r2SCAN meta-GGA predicts that CoPd (R-3m) (biaxially strained by -2.25% in the (0001) plane, cell otherwise fixed) (remark: not the ground state) has a net magnetic moment of 0.0 μB/atom. In the lab, unstrained CoPd (phase not stated) shows a saturation moment per atom of 1.16 μB. optB88-vdW predicts that MgS2Sn (P4/nmm) (at 2 GPa) has a calculated smallest direct gap of 1.232 eV. MACE-MPA-0+D3(BJ) (machine-learned potential) gives Cd5S8Zn3 (Cm) a shear modulus (Hill average) of 18.89 GPa, a Young's modulus (Hill average) of 51.56 GPa, a Poisson's ratio (Hill average) of 0.365, a longitudinal speed of sound in a polycrystal of 4.392 km/s, a transverse speed of sound in a polycrystal of 2.027 km/s and an elastic Debye temperature of 239.4 K. DFT (PBEsol) gives IrPd2Si4Ti (Pm) (biaxially strained by +2% in the (001) plane, cell otherwise fixed) a mean distance to the nearest neighbour of 2.485 Å, a shortest distance from Ti to its first shell of neighbours of 2.545 Å and a longest distance from Ti to its first shell of neighbours of 2.545 Å. SevenNet-l3i5 (machine-learned potential) gives tetragonal scheelite BiO4V (+0.75% uniaxial strain parallel to [110]) a volume of 13 Å³/atom. Measurements on unstrained BiO4V (Pbcn) find a volume of 13.44 Å³/atom (diffraction). DFT (PBEsol) gives AlO3Sc (Cm) a density of 3.591 g/cm³, a mean distance to the nearest neighbour of 1.866 Å, a lattice constant a of 12.50 Å, a lattice constant b of 3.106 Å, a lattice constant c of 5.912 Å and a β of the conventional cell of 104.8 °. As measured, AlO3Sc (perovskite, Pnma) has a density of 4.28 g/cm³. DFT (PBE) predicts that Br6K2Se (Fm-3m) (-1% uniaxial strain parallel to [110]) (remark: doubtful) has a mean electron effective mass of 0.39 m_e. PET-MAD-S 1.6+D3(BJ) (machine-learned potential) gives GaAl2BN4 (Cm) (remark: without LO-TO splitting) a highest zone-center phonon frequency of 940 cm-1. DFT-LDA gives zinc-blende GeSi (F-43m) ((001) biaxial strain, ε = +1.5%) (remark: without LO-TO splitting) a highest zone-center phonon frequency of 408 cm-1. As measured, Si0.5Ge0.5 (diamond-type random alloy, Fd-3m) has a highest zone-centre phonon of 490 cm⁻¹ (film, 300 K, Raman scattering). DFT (PBE) predicts that tetragonal O3PbTi has a calculated band gap of 2.0 eV. HSE06@PBE predicts that C2SiZr (R3m) (uniaxial strain ∥ [0001]: +1.6%, transverse dimensions constant) has a calculated smallest direct gap of 1.789 eV. r²SCAN+rVV10 gives WSSe (P-3m1) a volume of 20 Å³/atom. DFT-LDA gives GeNi2Si (P21/m) ((001) biaxial strain, ε = -1%) a volume of 12 Å³/atom. DFT (PBEsol) predicts that Al8Cu3Pt (C222) has a lattice constant a of 4.907 Å, a lattice constant b of 8.484 Å, a lattice constant c of 8.594 Å, a density of 5.584 g/cm³, a mean distance to the nearest neighbour of 2.533 Å and a shortest distance from Pt to its first shell of neighbours of 2.454 Å. DFT (PBEsol) gives Ni4Bi3Sb (P-3m1) (P-3m1 order with 50% unlike pairs) a formation energy of -0.1 eV/atom. r2SCAN meta-GGA gives spinel MgO4Rh2 a lattice constant a of 8.551 Å, a density of 6.248 g/cm³ and a mean distance to the nearest neighbour of 2.014 Å. When it is measured, a = 8.51 Å (spinel). DFT-LDA predicts that PbLa2HfO6 (P21/c) has a mean distance from the Pb site to its 6 nearest neighbours of 2.495 Å. optB88-vdW gives AlGa2N3 (R3) ((0001) biaxial strain, ε = +2.4%) a calculated smallest direct gap of 2.120 eV. In experiments on AlGa2N3 (alloy, P63mc), the band gap is 4.09 eV (film, photoluminescence peak). PET-OMAD-S (machine-learned potential) predicts that Y2Ga3AlN6 (Cm) has a bulk modulus of 152 GPa. AM05 predicts that Pt has an elastic constant C44 of 82.21 GPa, a Poisson's ratio (Hill average) of 0.390, a longitudinal speed of sound in a polycrystal of 4.210 km/s, a transverse speed of sound in a polycrystal of 1.787 km/s and an elastic Debye temperature of 244.5 K. As measured, it has a C44 of 76.5 GPa (fcc), a Poisson's ratio of 0.387 (annealed), a longitudinal speed of sound of 4.15 km/s, a transverse speed of sound of 1.67 km/s (polycrystal, 293 K) and a Debye temperature of 225 K (fcc, 298 K). MS2 gives fluorite-type Al2Au (at 4 GPa) a calculated band gap of 0.0 eV. In experiments on Al2Au (Fm-3m) at ambient pressure, the band gap is 0 eV (a metal, no gap). PET-OMat-S (machine-learned potential) predicts that PtSi2Ti (Pmma) (remark: doubtful: it relaxed to a cell whose proportions differ from the given one's by over 8%) has a shear modulus (Hill average) of 19.66 GPa, a Young's modulus (Hill average) of 56.56 GPa, a Poisson's ratio (Hill average) of 0.438, a longitudinal speed of sound in a polycrystal of 4.542 km/s, a transverse speed of sound in a polycrystal of 1.506 km/s and an elastic Debye temperature of 210.1 K. DFT (PBEsol) predicts that TaMnB2 (Amm2) has a volume of 10 Å³/atom. RPBE predicts that Al5Cu2NiRh2 (C2/m) has a formation energy of -0.6 eV/atom. DFT (PBE) gives Ba2O9Sn3Sr (P4/mmm) (remark: doubtful) a hole mass (harmonic mean over directions) of 1.080 m_e. DFT (PBE) predicts that a two-dimensional structure of Bi2Se3 (both in-plane lattice constants changed by +1%) has a mean distance to the nearest neighbour of 2.931 Å, a height between the outermost atoms of 6.965 Å, a shortest distance from Se to its first shell of neighbours of 2.885 Å and a longest distance from Se to its first shell of neighbours of 3.114 Å. PET-OMat-S (machine-learned potential) gives AlGeSm (I41md) a volume of 22 Å³/atom. PET-OMat-S (machine-learned potential) predicts that RbSr2AsBr2 (P-6m2) (remark: without LO-TO splitting) has a highest zone-center phonon frequency of 178 cm-1. revTPSS gives HfO6RuSr2 (I4/m) a density of states within about 0.2 eV of the Fermi level of 0.260 states/eV per atom, a spin polarisation near the Fermi level of -99.60 % and a largest spin moment on one atom of 1.419 μB. DFT (PBEsol) gives Cd5MgSe3Te3 (P3m1) a formation energy of -0.5 eV/atom. DFT (PBEsol) predicts that L10 FePd has a density of states within about 0.2 eV of the Fermi level of 0.636 states/eV per atom, a mean Fermi velocity of 4.701 10⁵ m/s, a spin polarisation near the Fermi level of -57.49 %, a largest spin moment on one atom of 2.881 μB, a Drude plasma energy (mean over directions) of 6.494 eV and a Drude plasma energy (in the basal plane) of 6.575 eV. Experiment gives it an ordered moment of 3.01 μB (for Fe, extrapolated from room temperature to 0 K, by neutron diffraction). PET-OMat-S (machine-learned potential) predicts that Li2O6SbV (P4/m) (remark: without LO-TO splitting) has a highest zone-center phonon frequency of 882 cm-1.